Computed values

| Compound | Space group | System | Theory | Mean atomic volume [A^3/atom] | experimental value |
|---|---|---|---|---|---|
| CsBaBr₃ | R3c | - | HSEsol | 45.5 | - |
| LiCuFeF₆ | P2 | - | r²SCAN+U | 10.7 | - |
| Cu₂FeO₄ | I4₁/amd | - | r2SCAN | 10.1 | - |
| Ba2ScAlTe2Se3 | Cmc21 | - | r²SCAN+rVV10 | 31.0 | - |
| Rb₃VSe₄ | I4̄3m | - | PBE | 36.4 | - |
| Rb₂PdP₂ | Cmcm | - | PBE | 29.9 | - |
| NiPd2O4 | C2/m | - | PBE+U | 12.1 | - |
| LuBiTeO₆ | P2₁2₁2 | - | PBE | 14.6 | - |
| CsCdBr3 | P63/mmc | - | r²SCAN+rVV10 | 33.6 | CsCdBr3 (P63mc): volume 34.87 Å³/atom (293 K, diffraction) |
| GdIr2Ge2 | P4/nmm | - | r2SCAN | 17.9 | - |
| AcSCl | P4/nmm | - | r2SCAN | 30.0 | - |
| NaTlCl₂ | R3̄m | - | r²SCAN+rVV10 | 26.4 | - |
| Y2FeBr2 | P-3m1 | no spin | r²SCAN+rVV10 | 25.5 | - |
| LaIrSe₃ | Pnma | - | r²SCAN+rVV10 | 22.1 | - |
| nickel(III) oxide hydroxide | Cm | - | r²SCAN+rVV10 | 8.0 | - |
| YMnAl | Amm2 | - | r2SCAN | 21.3 | - |